Computed values

AlLa2O6Sc in #148 (+0.8% biaxial strain in the (0001) plane) was studied in HSEsol, where its theoretical band gap equals 6.17 eV. Ba2O6TiZr in #225 (-1.5% uniaxial strain along [111]) was studied in CHGNet 0.3.0 (machine-learned potential), where its volume equals 14.1 Å³/atom. Within rev-vdW-DF2, AlBN2 in #187 is found to have an energy of formation of -0.52 eV/atom. In2N3Y in #164 was studied in PBEsol0, where its theoretical smallest direct gap equals 2.394 eV. Within hybrid DFT (HSE06), wolframite-type nickel tungstate (-3.6% uniaxial strain along [001], other dimensions held) is found to have a largest spin moment on one atom of 1.713 μB. Experiment gives NiWO4 (P2/c) an ordered moment of 2.25 μB (for Ni, by neutron diffraction, on a single crystal). AlGa3Se6 in #8 was studied in DFT (PBE), where its energy of formation equals -0.55 eV/atom. CsCl-type MnNi (on the lattice of NiTi) was studied in DFT (PBEsol), where its net moment equals 2.22 μB/atom. ZrSi5C6 in P31m was studied in DFT (PBEsol), where its mean electron mass equals 0.55 m_e.